| Compound | Symmetry | Case | Theory | Result | experiment |
|---|---|---|---|---|---|
| K$_2$SiN$_2$ | Ibam | - | HSE06 | computed smallest direct band-gap energy E$_g$,dir 3.52 eV | - |
| intermetallic Sr$_2$Rh$_2$Zn | Immm | - | r2SCAN | r2SCAN square-wire resistivity ρ (w = 8 nm, T = 300 K) 29.1 micro-ohm cm | - |
| sodium dysprosium sulfide (NaDyS$_2$) | R$\bar{3}$m | (0001) face | r2SCAN+rVV10 | γ$_{surf}$ 0.7 J m⁻² | - |
| (231)-oriented intermetallic Fe$_4$Al surface | I4/m | - | r2SCAN | workfunction 4.5 eV | - |
| yttrium gallium sulfide (Y$_3$GaS$_6$) | R3 | - | r2SCAN | B$_0$ 76 GPa | - |
| silver beryllium tin sulfide (Ag$_2$BeSnS$_4$) | I$\bar{4}$ | - | r2SCAN+rVV10 | ρ$_{calc}$ 4.68 g cm⁻³; formation energy ΔE$_{cp}$ relative to the most competing phases 18 meV atom⁻¹; cohesive energy (E$_{coh}$) 3.79 eV per atom | - |
| In4Te3 | Pnnm | - | PBEsol | heat of formation -0.2 eV per atom | formation enthalpy -235.5 kJ/mol (powder, 298.15 K, bomb calorimetry of the reaction with Te to InTe) |
| aluminum monoselenide | P6$_3$/mmc | - | r2SCAN+rVV10 | average volume per atom 25 Å^3/atom | - |